| Compound | Symmetry | Case | Functional | Remark | Result | observed |
|---|---|---|---|---|---|---|
| Al₄AsP₂Sb | Pmm2, #25 | uniaxial strain ε = +0.5% along [100] | GFN1-xTB (tight binding) | - | energy relative to the unstrained cell 0.153 meV/atom; uniaxial stress, positive in tension 0.438 GPa | - |
| Al₂AsP | P4̄m2, #115 | - | PBE | - | mean electron effective mass 0.30 m_e | - |
| Ag | Im-3m | - | PBEsol | - | volume 16.8 Å³/atom | Ag (Fm-3m): volume 17.05 Å³/atom (293 K, diffraction) |
| HfNbO₈VZr | I4̄, #82 | - | r²SCAN | - | calculated band gap 0.82 eV | - |
| MoTe₄W | - | nanosheet | HSE06@PBE | - | electron affinity 3.19 eV | - |
| NaCd | Pmmn | - | PBEsol | - | volume 24.1 Å³/atom | - |
| barium peroxide | Pnma, #62 | - | LDA | doubtful: it includes the strain energy of another functional's geometry | energy relative to the I4/mmm structure 18.54 meV/atom | - |
| B₃GaN₂P₂ | P3m1, #156 | - | LDA | - | density of states within about 0.2 eV of the Fermi level 0.228 states/eV per atom | - |
| S₂Se₂TiZr | P3m1, #156 | (0001) biaxial strain, ε = -3% | optB88-vdW | - | energy relative to the unstrained cell 18.52 meV/atom; mean in-plane stress, positive in tension -4.251 GPa | - |
| iron(II) sulfide | P4/nmm, #129 | (001) biaxial strain, ε = -0.8% | LDA | - | density of states within about 0.2 eV of the Fermi level 0.555 states/eV per atom; mean Fermi velocity 3.066 10⁵ m/s; energy relative to the unstrained cell 1.406 meV/atom; mean in-plane stress, positive in tension -1.813 GPa | - |
| Ce₃In | Pm3̄m, #221 | - | LDA | - | density of states within about 0.2 eV of the Fermi level 3.482 states/eV per atom; mean Fermi velocity 1.265 10⁵ m/s; spin polarisation near the Fermi level 17.64 %; largest spin moment on one atom 0.269 μB | - |
| Al₅N₆Y | P3m1, #156 | (112̄0) biaxial strain, ε = +4.5% | PBE | - | strain normal to the (11-20) plane -2.170 % | - |